Simulation summary

According to LDA, copper iron selenide (P$\bar{4}$2m) has a formation energy of -0.2 eV/atom.
According to BEEF-vdW, NaCl-type thulium arsenide has a formation energy of -1.5 eV/atom. Experimentally, it has a formation enthalpy of -72.8 kcal/mol (NaCl structure).
According to RPBE, AlB2-type chromium diboride has a formation energy of -0.3 eV/atom. As measured, it has a formation enthalpy of -31 kcal/mol (C32, hexagonal).
At the GGA-PBE level, zinc-blende GaP (F-43m) shows a formation energy of -0.4 eV/atom. Experimentally, it has a formation enthalpy of -100 kJ/mol (298 K, thermochemical tables).